Simulation summary

When LiAg3Cl4 (C2/m) (-1.5% biaxial strain in the (001) plane) is calculated with PBE+D3(BJ) (remark: doubtful: the differences between the cells may be largely numerical noise or rounding), the hole effective mass m_h* harmonically averaged over directions is 0.917 m_e.
We ran r²SCAN on TaTiC2 (C2/m) (uniaxial [001] strain of +1.5%) and found that its largest C–ligand distance in the first coordination shell is 2.259 Å and its average lateral strain is -0.300 %.
We ran revPBE on MgZnO2 (P3m1) and found that its volume per atom is 12.7 Å^3/atom.
We ran PBEsol on tin (P4/nmm) (uniaxial [001] strain of +1%) and found that its DOS within ~0.4 eV of E_F is 0.514 states/eV per atom, its highest zone-center phonon frequency of the computed cell is 108.5 cm⁻¹, its strain energy is 17.26 meV atom⁻¹ and its uniaxial stress (+ tensile, − compressive) is -3.521 GPa.
We ran SevenNet-0 (machine-learned potential) on Ru2PS (Pmm2) (remark: doubtful: it relaxed to a cell whose proportions differ from the given one's by over 8%) and found that its formation energy from the elements is -0.36 eV atom⁻¹.
When a sheet of CdZnCl4 is calculated with PET-OMat-S (machine-learned potential), the minimum optical phonon frequency ω_min at the Γ point (imaginary modes negative) is 52.44 cm⁻¹.
We ran PBE on Al3PAsSb (P3m1) (under an applied pressure of 2 GPa) and found that its lattice constant a is 4.072 Å, its cell parameter along the c axis is 10.02 Å, its D_calc is 3.563 g/cc, its mean nearest-neighbor separation is 2.447 Å, its smallest first-neighbour distance of phosphorus is 2.371 Å and its largest P–ligand distance in the first coordination shell is 2.449 Å.
We ran LDA on Ti3V2S2Se8 (P3m1) and found that its DOS within ~0.4 eV of E_F is 0.514 states/eV per atom, its spin polarisation near the Fermi level is 8.59 % and its maximum local spin moment is 0.690 Bohr magnetons.
We ran PET-OMAD-S (machine-learned potential) on In4SbBi3 (P4mm) and found that its volume per atom is 28.7 Å^3/atom.
We ran optB88-vdW on Pb3BrI5 (P3m1) and found that its volume per atom is 43.5 Å^3/atom.
We ran GW (G0W0 from PBE) on Mg2SSe (P-4m2) and found that its calculated energy gap is 4.35 eV.
When Ba2HfNbO6 (P4/mmm) (+4.5% shear strain between [001] and [110]) is calculated with PBEsol, the mean nearest-neighbor separation is 2.210 Å, the smallest first-neighbour distance of niobium is 2.034 Å and the largest Nb–ligand distance in the first coordination shell is 2.059 Å.
We ran HSE06 on VWO4 (Cmmm) ((001)-layered antiferromagnetic order) and found that its maximum local spin moment is 1.473 Bohr magnetons.
When PbF2 (Fm-3m) is calculated with RPBE, the volume per atom is 18.7 Å^3/atom. Measurements on it find a volume of 17.46 Å³/atom (diffraction).
We ran PET-OMat-S (machine-learned potential) on Si3Ge2Sn (Imm2) (-0.5% (001) biaxial strain) and found that its volume per atom is 23.7 Å^3/atom.
When Si3CGe2 (Imm2) (+4.5% (001) biaxial strain) is calculated with SevenNet-l3i5 (machine-learned potential) (remark: doubtful: it relaxed to a cell whose proportions differ from the given one's by over 8%), the strain energy is 24.19 meV atom⁻¹ and the mean in-plane normal stress in the tension-positive convention is 4.707 GPa.
We ran RPBE on Ni2PtFe (Pmma) (uniaxial [100] strain of +2.4%, laterally clamped) and found that its total magnetic moment per atom is 1.21 μ_B/atom.
We ran SevenNet-l3i5 (machine-learned potential) on hexagonal perovskite rubidium nickel chloride (-0.75% (0001) biaxial strain) and found that its minimum optical phonon frequency ω_min at the Γ point (imaginary modes negative) is 40.71 cm⁻¹.
When Pb2SSe (R-3m) is calculated with rSCAN, the total-energy difference E − E_C2/m is -1.53 meV atom⁻¹.
We ran PBE on a 2D sheet of cadmium oxide (fixed SnO cell) and found that its mean nearest-neighbor separation is 2.261 Å, its geometric thickness (center to center of the outermost atoms) is 2.284 Å and its Cd-site bond length averaged over the 4 nearest neighbours is 2.282 Å.
When AlGaN2 (R3m) is calculated with PBE, the electron effective mass is 0.22 m_e.
We ran LDA on MoW2Si6 (C222) and found that its lattice constant a is 4.561 Å, its b-axis length is 7.907 Å, its cell parameter along the c axis is 6.568 Å, its D_calc is 8.862 g/cc, its mean nearest-neighbor separation is 2.547 Å and its smallest first-neighbour distance of silicon is 2.541 Å.
When HZO (P-4m2) (under an applied pressure of 16 GPa) is calculated with PBE, the volume per atom is 10.5 Å^3/atom.
We ran MACE-MPA-0 (machine-learned potential) on GaAl2Sb3 (Cm) (Cm order) and found that its formation energy from the elements is -0.17 eV atom⁻¹.